Simulation summary

CrTiC2 [P63/mmc] by r2SCAN+rVV10 (remark: the magnetic order is undecided) => magnetic moment 0.00 Bohr magnetons per atom
Ti2PtAl3 [Cmmm] by r2SCAN meta-GGA => magnetic moment 0.00 Bohr magnetons per atom
Pd4Mg8Ca [I4/mmm] by r2SCAN meta-GGA => magnetic moment 0.00 Bohr magnetons per atom
Sr3Mg8MnP8O32 [P-3] by PBE0 => heat of formation -2.78 eV per atom
MnY2Se4 [Fd-3m] by r2SCAN+U => atomic volume 28.0 A^3/atom
Ca5Ge2N6 [C2/c] by HSE06 hybrid DFT => magnetic moment 0.00 Bohr magnetons per atom
CaBaSb3 [Pnna] by r2SCAN+rVV10 => ρ 5.50 g/cm^3, signed distance to the hull of all other phases (positive above) 46 meV atom⁻¹, cohesive energy 3.50 eV per atom, electronic density of states at the Fermi level N(E_F) 0.27 per eV per atom
Ge2SiSe6 [I-42d] by r2SCAN+rVV10 => compression modulus 24 GPa
BeMo [Cmcm], (0 4 1) slab by r2SCAN meta-GGA => γ_surf 3.38 J/m^2
Cd4Se3S [Pmn21] by HSE06 hybrid DFT => calculated minimum direct band gap 1.72 eV
A15 Mo3Ge, (3 2 1) slab by r2SCAN meta-GGA => γ_surf 2.66 J/m^2
arsenic selenide (As2Se3) [R-3m] by r2SCAN+D4 => ρ 5.53 g/cm^3, signed distance to the hull of all other phases (positive above) 43 meV atom⁻¹; vs observed: As2Se3 (amorphous): density 4.61 g/cm³ (298 K)
AuMgCa [Pnma] by r2SCAN meta-GGA => magnetic moment 0.00 Bohr magnetons per atom
KHoO2 [R-3m] by an optimally tuned hybrid (remark: 4f levels left out) => calculated band gap 6.65 eV
Sc2O [P-3m1] by r2SCAN meta-GGA => maximum on-site magnetic moment 0.27 μB, magnetization 0.00 T, abs((N_↑ − N_↓)/(N_↑ + N_↓)) at E_F 0.00 %, FM stabilisation energy against the most favourable competing order -40 meV per magnetic atom
TiFeB3 [Cmcm], (010) surface by RPBE => H adsorption energy (RPBE) -0.21 eV, ΔE_OH* (RPBE) 0.04 eV, H adsorption energy minus OH adsorption energy (RPBE) -0.24 eV
Pt4CoCu4La16Ba7O40 [P1] by r2SCAN+U => Debye-averaged speed of sound 2.89 km/s, max. P-wave velocity V_P over all directions 5.49 km/s, slowest speed of sound in any crystal direction 2.13 km/s, longitudinal acoustic impedance of the polycrystalline aggregate 36.4 MRayl, Cahill's glass limit of the phonon thermal conductivity at 300 K 0.82 W/mK
InNaGe2O6 pyroxene, (1 0 0) slab by r2SCAN meta-GGA (remark: perhaps lowered by a distortion) => γ_surf 1.12 J/m^2
AgTi4N2 [Cmcm] by r2SCAN meta-GGA => atomic volume 12.8 A^3/atom
strontium pyrotantalate (Sr2Ta2O7) [Cmcm] by r2SCAN+rVV10 => atomic volume 13.9 A^3/atom; vs observed: Sr2Ta2O7 (Cmc21): volume 13.84 Å³/atom (diffraction)
Au5Pt [C2/m] by r2SCAN meta-GGA => G-modulus 24 GPa, Young's modulus 68 GPa
Ni12LaB6 [Cmc21] by r2SCAN meta-GGA => Wulff shape elongation 1, Wulff shape flatness 1.022, percentage of total facet area from the dominant form in the equilibrium morphology 14 %, average surface energy of the equilibrium crystal shape 2.31 J/m^2, energy of formation of a 5 nm nanocrystal -0.225 eV per atom, sphericity (Wulff construction) 0.97
SnHgTl2Se4 [I-42m] by HSE06 with spin-orbit coupling where it matters, at 300 K => HSE06 hole DOS mass 0.70 m_e
MnLaCaSbO6 [Pc], neutral missing Mn atom (V_Mn), Mn-rich conditions by r2SCAN+U => formation energy E_f 4.09 eV